First-principles data

SCAN gives KBiHf2O6 in Pmm2 ([010] axis strained uniaxially by -1.5%) a volume of 14 Å³/atom. vdW-DF-cx predicts that Cu2GaInO4 in P-3m1 has a volume of 13 Å³/atom. SevenNet-l3i5 (machine-learned potential) gives MgCdZn2O4 in Cm a volume of 13 Å³/atom. r²SCAN gives LaAlO3 in Imma a volume of 11 Å³/atom. Measurements on LaAlO3 (Pm-3m) find a volume of 11.08 Å³/atom (diffraction). MACE-MPA-0 (machine-learned potential) gives SnGe3Si2N8 in Pm (-1% uniaxial strain along [100]) a volume of 12 Å³/atom. LDA gives GeSi3O8 in Pmmm (pressurized to 15 GPa) a volume of 8 Å³/atom. PBEsol predicts that GeGa2Te4 in I-4m2 has a volume of 26 Å³/atom. AM05 predicts that LaIrGe in I41md has a volume of 22 Å³/atom. SevenNet-0 (machine-learned potential) gives RuCoAl in Cmcm (biaxial ε_∥ = +1%, (001) plane) a volume of 13 Å³/atom. PET-OMat-S (machine-learned potential) predicts that Nb2Te in P-3m1 has a volume of 21 Å³/atom. PBE gives PdCoOS in R3m (biaxial ε_∥ = +2%, (11-20) plane) a volume of 14 Å³/atom. r²SCAN gives MgZn2O3 in Imm2 (pressurized to 15 GPa) a volume of 11 Å³/atom.